Task: estimate the HSE06 result for Sr2ZrPdO6 (Fm-3m).
Answer: bulk elastic modulus 178 GPa

Task: estimate the PET-OMAD-S (machine-learned potential) result for Ag₂CuSbS₄ (#82).
Answer: bulk elastic modulus 64 GPa

Q: What does MS2 give for HfTiZrPd (#99) (remark: doubtful: it includes the strain energy of another functional's geometry)?
A: The ΔEf is -0.32 eV/atom.

Q: What does BEEF-vdW give for Hf₂V₂C₃ (#139) (remark: doubtful: it includes the strain energy of another functional's geometry)?
A: The ΔEf is -0.53 eV/atom.

Task: estimate the optPBE-vdW result for VNO₂F₆ (#65) (P = 1 GPa).
Answer: average volume per atom 12.2 Å^3/atom

Q: What does bond-order (force field) give for Cd₃ZnTe₄ (#38) (uniaxial strain ∥ [100]: +3%)?
A: The wavenumber of the lowest-lying optical phonon at the Brillouin zone centre (negative if imaginary) is 49.29 cm^-1.

Q: What does LC-ωPBE give for full-Heusler NbFe2Al (Fm-3m) (+1% biaxial strain in the (110) plane)?
A: The average volume per atom is 12.3 Å^3/atom.

Task: estimate the r2SCAN+rVV10 result for CaZnAsF (#129).
Answer: calculated energy band gap 1.49 eV

Task: estimate the PBEsol result for CoSi (Pnma).
Answer: average volume per atom 11.3 Å^3/atom

In the lab, SrCu5 (P6/mmm) shows a volume of 16.21 Å³/atom (diffraction).
Q: What does optB88-vdW give for SrCu5 (F-43m)?
A: The average volume per atom is 16.1 Å^3/atom.

Q: What does M06-SX give for La₂PbSnO₆ (#148)?
A: The calculated minimum vertical band gap is 4.232 eV.

Task: estimate the HSE06+D3(BJ) result for ZnAsSe₂S (#2) (with the lattice vectors of ZnPSe₂S).
Answer: calculated energy band gap 1.93 eV

Task: estimate the LAK result for 211 MAX phase Ta₂AlC (-3% biaxial strain in (11-20), no Poisson relaxation).
Answer: mean density of states in a window of roughly ±0.2 eV centred on EF 0.255 states/eV per atom

Task: estimate the r2SCAN result for chalcopyrite MgSiN₂ (#122) (+4.5% strain along the [110] axis, no transverse cell relaxation).
Answer: average nearest-neighbour interatomic distance 1.852 Å, shortest Si–neighbor distance in the first coordination shell 1.763 Å and maximum distance from Si to its first-shell neighbors 1.774 Å

Task: estimate the SevenNet-l3i5 (machine-learned potential) result for La2Se2HF (P-6m2).
Answer: ΔEf -2.28 eV/atom

Q: What does SevenNet-0 (machine-learned potential) give for double perovskite Sr₂AlNbO₆?
A: The ΔEf is -2.98 eV/atom.

Task: estimate the MEAM (force field) result for MnFeCo₂Ni₆ (#6).
Answer: bulk elastic modulus 192 GPa

Q: What does HSE06 give for TaW₃Mo₄ (#47) (+1.5% biaxial strain in (100), no Poisson relaxation) (remark: without LO-TO splitting)?
A: The highest phonon wavenumber at q = 0 (without LO–TO splitting) is 255 cm^-1.

Task: estimate the MS0 result for IrPd₇ (#225) (remark: doubtful).
Answer: mean density of states in a window of roughly ±0.2 eV centred on EF 1.504 states/eV per atom

Q: What does PET-OMAD-S (machine-learned potential) give for SnC₅Si₂ (#82)?
A: The bulk elastic modulus is 221 GPa.

Task: estimate the HSE06 result for K₅H₄F (#166) ([0001]–[11-20] shear strain: +2.4%).
Answer: calculated energy band gap 4.52 eV

Q: What does MS-B86bl give for L12 Pt₃Cd (with the lattice vectors of Pt₃In)?
A: The mean density of states in a window of roughly ±0.2 eV centred on EF is 0.901 states/eV per atom and the avg. Fermi velocity vF is 4.416 10⁵ m/s.

Q: What does r2SCAN+SOC give for Zn3CdAl2P2N8 (P1)?
A: The ΔEf is -0.74 eV/atom.

Q: What does PBEsol give for YCo₃NiSn (#10)?
A: The mean density of states in a window of roughly ±0.4 eV centred on EF is 1.302 states/eV per atom, the spin polarization around the Fermi energy is -42.12 %, the modulus of rigidity (Hill average) is 67.89 GPa, the E_VRH is 175.0 GPa, the maximum zone-centre phonon frequency ω_max of the modelled cell is 314.0 cm^-1 and the maximum local spin moment is 0.943 Bohr magnetons.

As measured, unstrained SnS2 (P-3m1) has a band gap of 2.31 eV.
Task: estimate the sX-LDA result for 2H-SnS₂ (#164) ([0001]–[11-20] shear strain: +0.75%).
Answer: calculated energy band gap 1.91 eV

Q: What does PET-OMat-S (machine-learned potential) give for Li₉NSe₃ (#221)?
A: The bulk elastic modulus is 40 GPa.

Task: estimate the MACE-MPA-0 (machine-learned potential) result for Cu₂CdGeSeTe₃ (#8) (+1.5% (001) biaxial strain).
Answer: energy relative to the unstrained structure 1.986 meV per atom and direction-averaged in-plane stress σip (positive for tension) 0.747 GPa

Q: What does r2SCAN+D4 give for MgZn₇S₄O₄ (#8) (remark: doubtful: it includes the strain energy of another functional's geometry)?
A: The mixing energy relative to MgZn₇O₈ and MgZn₇S₈ in the P3m1 structure is 72.91 meV per atom.

Q: What does r2SCAN give for YFe₂Ga₂C (#123) (+3% (001) biaxial strain)?
A: The average volume per atom is 14.0 Å^3/atom.

Task: estimate the PBEsol+D3 result for MgZnSe₂ (#122).
Answer: elastic constant C33 75.22 GPa, elastic constant C44 27.89 GPa, ν_VRH 0.368, polycrystalline longitudinal elastic wave velocity vl 4.493 km s⁻¹, shear sound speed (polycrystalline) 2.053 km s⁻¹ and elastic Debye temperature θD 239.9 K

Q: What does r2SCAN give for YSnSb₂ (#123)?
A: The D_calc is 6.216 g/cm3, the average nearest-neighbour interatomic distance is 3.079 Å, the average distance from Sn to its 6 nearest neighbors is 3.112 Å and the average distance from Y to its 6 nearest neighbors is 3.112 Å.

Q: What does PBEsol give for ZnSiN2 (R-3m)?
A: The static k value is 42.9.